First-principles data

trigonal MoInNaF6 (P312)
functional: PBEsol+DMFT
largest lasting moment of a d shell in the paramagnet: 2.727 μB
largest instantaneous moment of a d shell: 2.873 μB

B1 TaC
functional: PBEsol
volume: 11.0 Å³/atom
observed: volume = 11.04 Å³/atom (diffraction)

orthorhombic SnCd2MgO4 (Imm2), at 10 GPa
functional: PBEsol
volume: 12.8 Å³/atom

cubic Li2O (Fm-3m)
functional: r2SCAN
calculated band gap: 5.70 eV
observed: band gap = 8.0 eV

TiWNi2Si4 (P2/m)
functional: PET-OMat-S (machine-learned potential)
formation energy: -0.33 eV/atom

triclinic C10H8Cl2CuI2N2 (P-1), +1.5% uniaxial strain along [100]
functional: optB88-vdW
net magnetic moment: 0.04 μB/atom

triclinic C16H22Br6F2N2Pb (P-1)
functional: r2SCAN+rVV10
volume: 12.3 Å³/atom

1T-Nb2CS2 (P-3m1), at 1.5 GPa
functional: PBEsol+DMFT
largest lasting moment of a d shell in the paramagnet: 0.000 μB
largest instantaneous moment of a d shell: 1.660 μB
mass enhancement of the quasiparticles: 1.046